Simulation summary

With PBE+D3(BJ), we obtain for Bi$_{2}$Sb$_{2}$SeTe$_{5}$ [Cm] (uniaxial [010] strain of +3%) an atomic volume of 31.9 A^3/atom.
With MACE-MPA-0 (machine-learned potential), we obtain for RuMo [R-3m] an atomic volume of 14.9 A^3/atom.
Calculations on TaNbSi$_{2}$C$_{4}$ [P3m1] (P3m1 ordered phase, 20% dissimilar pairs) with DFT (PBEsol) yield an atomic volume of 12.1 A^3/atom.
In the lab, TiTe2 (P-3m1) at ambient pressure shows a volume of 26.76 Å³/atom (diffraction). With PBE+D3(BJ), we obtain for 1T-TiTe2 [P-3m1] (at 4 GPa) an atomic volume of 23.3 A^3/atom.
With SevenNet-l3i5 (machine-learned potential), we obtain for Co4GeSi3 [P21] (+1.2% uniaxial strain along [010]) an atomic volume of 12.1 A^3/atom.
With PET-OMat-S (machine-learned potential), we obtain for LiRuCd$_{2}$ [Fm$\bar{3}$m] an atomic volume of 17.1 A^3/atom.
Calculations on ordered W$_{0.25}$Mo$_{0.75}$N [C2/m] (+1.2% (100) biaxial strain) with DFT (PBEsol) yield an atomic volume of 10.0 A^3/atom.
With SevenNet-0+D3(BJ) (machine-learned potential), we obtain for Lu$_{2}$InN$_{3}$ [Immm] an atomic volume of 13.0 A^3/atom.